Calculated properties

Experimentally, Ba2BiTaO6 (R-3) has a band gap of 3.2 eV (film, 40 nm, optical absorption). HSE06@PBE predicts that Ba2BiTaO6 (I4/m) has a calculated energy gap of 3.8 eV.
PET-MAD-S 1.6 (machine-learned potential) predicts that SnGeSi14 (P-42m) (-3% uniaxial strain along [100]) has a strain energy E_s of 5.508 meV/atom and a stress along the uniaxial loading direction (positive for tension) of -2.752 GPa.
RPBE gives Mn1 Ni1 P1 (P6̄2m) (ε_biax = -1.5% in the (0001) plane) an electronic density of states near the Fermi level (within about 0.2 eV) of 0.526 states/eV per atom, a spin polarization near the Fermi level of -58.61 % and a largest atomic spin magnetic moment of 2.219 Bohr magnetons.
DFT-PBE gives Al2 In1 N4 Sc1 (I4̄) (ε_biax = +2% in the (001) plane) a lowest optical phonon frequency at Γ (imaginary shown as negative) of 185.7 cm⁻¹, a mean high-frequency relative permittivity of 6.080, a direction-averaged n(0) of 2.466 and an extraordinary minus ordinary refractive index of -0.057.
PBE+D3(BJ) predicts that BiVTe4 (P-6m2) has a net magnetic moment μ of 0.1 μB/atom.
PBE+D3(BJ) predicts that Ge2 Hf1 O8 Ti1 (Pmm2) (uniaxial strain ∥ [010]: +3%, transverse dimensions constant) has an average electron effective mass of 0.39 m₀.
DFT-PBEsol predicts that F4 K1 Y1 (R3̄m) has a heat of formation of -3.7 eV per atom.
DFT-r2SCAN predicts that O9 Pb3 Sn2 Zr1 (Pmm2) (ε_biax = +1% in the (001) plane) has a mean atomic volume of 14 Å³ per atom.
DFT-PBE predicts that a 2D sheet of Al1 Ga1 In4 Se3 Te3 has an average electron effective mass of 0.15 m₀.
DFT-PBEsol predicts that Cl6 Cs1 Ge1 Na1 (F4̄3m) has a lattice parameter a of 10.18 Å, a mass density of 2.778 g/cm³, an average nearest-neighbor distance of 2.503 Å, a minimum first-shell coordination distance d_min of Cs of 3.607 Å and a longest Cs bond length in the first coordination shell of 3.607 Å.
PET-MAD-S 1.6 (machine-learned potential) predicts that Ba1 N3 Sn1 (Pm3̄m) (pressure: 1.5 GPa) has a mean atomic volume of 15 Å³ per atom.
DFT-PBEsol gives AuInSe2 (P3m1) a mean atomic volume of 28 Å³ per atom.